Calculated properties

MnTiF6 in P-1 / HSE (remark: doubtful) / mean electron mass 4.54 electron masses
TiWCo5CuAl4 in Pmmm / MACE-MPA-0 (machine-learned potential) / energy of formation -0.36 eV per atom
CdZnCsBO$_{3}$Cl$_{2}$ in R3, 1.5 GPa / PET-OMat-S+D3(BJ) (machine-learned potential) / volume 23.3 Å³ per atom
WP in I41md / LDA+SOC / volume 14.1 Å³ per atom [expt.: WP (Pnma): volume = 14.39 Å³/atom (diffraction)]
Au$_{3}$Cu$_{3}$Pd$_{2}$ in P2/m / LDA (remark: doubtful: it includes the strain energy of another functional's geometry) / energy of formation -0.01 eV per atom
Al$_{6}$N$_{5}$P in R3 / r²SCAN / energy of formation -1.35 eV per atom
Al$_{5}$CuPt$_{4}$ in P4/mmm / GGA-PBEsol / energy of formation -0.79 eV per atom
ZrB$_{12}$ in Fm-3m / SCAN+rVV10 / density of states within about 0.4 eV of the Fermi level 0.096 states/eV per atom
TiSHBr in R3m / r2SCAN+D3(BJ) / mean electron mass 1.47 electron masses
C$_{28}$H$_{18}$P$_{6}$ in P-1 / r2SCAN+D3(BJ) / volume 12.0 Å³ per atom
ZnCdSr$_{2}$O$_{2}$S$_{2}$ in P3m1 / SCAN+rVV10 / energy of formation -2.02 eV per atom
α-Li$_{3}$Sb, +3.6% (0001) biaxial strain, out-of-plane dimension fixed / GGA-PBEsol (remark: without LO-TO splitting) / top optical phonon 423 cm⁻¹
Y$_{4}$H$_{11}$F in Cm / HSE (remark: doubtful: it includes the strain energy of another functional's geometry) / energy of formation -0.98 eV per atom
SrMnSb2 in P4/nmm / PBEsol+DMFT / largest lasting moment of a d shell in the paramagnet 4.687 μB / largest instantaneous moment of a d shell 4.722 μB
ZnSiO$_{3}$ in Ibam, +2% [001] uniaxial strain / r²SCAN / theoretical band gap 3.97 eV
MoV$_{2}$Se$_{4}$Te$_{2}$ in P3m1, keeping the Ta$_{2}$MoSe$_{4}$Te$_{2}$ lattice / PBEsol+DMFT / largest lasting moment of a d shell in the paramagnet 0.720 μB / largest instantaneous moment of a d shell 1.907 μB / mass enhancement of the quasiparticles 1.707